Computed values

TiS2 in R-3m, at 1 GPa by rev-vdW-DF2 -> average volume per atom 20 A^3/atom; vs experiment: TiS2 (C2/m) at ambient pressure: volume = 39.12 Å³/atom (diffraction)
V4W5 intermetallic in No. 12 by r2SCAN meta-GGA -> average volume per atom 15 A^3/atom
Ir2Ni3 intermetallic in No. 139 by revTPSS -> average volume per atom 12 A^3/atom
NiCo3Al4 intermetallic in No. 123 by r2SCAN meta-GGA -> average volume per atom 11 A^3/atom
Fe7Cr6 in R-3m, +1% biaxial strain in the (0001) plane by SevenNet-0 (machine-learned potential) -> average volume per atom 11 A^3/atom
Mg6SnAl in P4/mmm by r2SCAN meta-GGA -> average volume per atom 21 A^3/atom
chromium iridium germanide (CrIr2Ge) in No. 225 by r2SCAN meta-GGA -> average volume per atom 14 A^3/atom
Hf2Pd2GaBi intermetallic in No. 115 by PET-OMat-S+D3(BJ) (machine-learned potential) -> average volume per atom 20 A^3/atom
V4ZnAlC2 in P-6m2 by CHGNet 0.3.0 (machine-learned potential) -> average volume per atom 12 A^3/atom
ZrTiVN3 in P-3m1, P-3m1 order with 0% unlike pairs by DFT (PBEsol) -> average volume per atom 10 A^3/atom
TiTa2NiAl8 intermetallic in No. 69, Fmmm-ordered, unlike-pair fraction 100% by r2SCAN meta-GGA -> average volume per atom 15 A^3/atom
Ca2Ag2AlSn3 intermetallic in No. 8, under 0.5 GPa by SevenNet-l3i5 (machine-learned potential) -> average volume per atom 24 A^3/atom
C11H7AuIN in No. 2, under 8 GPa by rVV10 -> average volume per atom 10 A^3/atom; vs experiment: C11H7AuIN (P-1) at ambient pressure: volume = 13.35 Å³/atom (296 K, diffraction)
strontium nitride in No. 12 by PET-OMat-S (machine-learned potential) -> average volume per atom 22 A^3/atom
Co3CuSn4 intermetallic in No. 156 by rVV10 (remark: doubtful: it relaxed to a cell whose proportions differ from the given one's by over 8%) -> average volume per atom 20 A^3/atom
CuHfN2 in I41/amd by r2SCAN meta-GGA -> average volume per atom 11 A^3/atom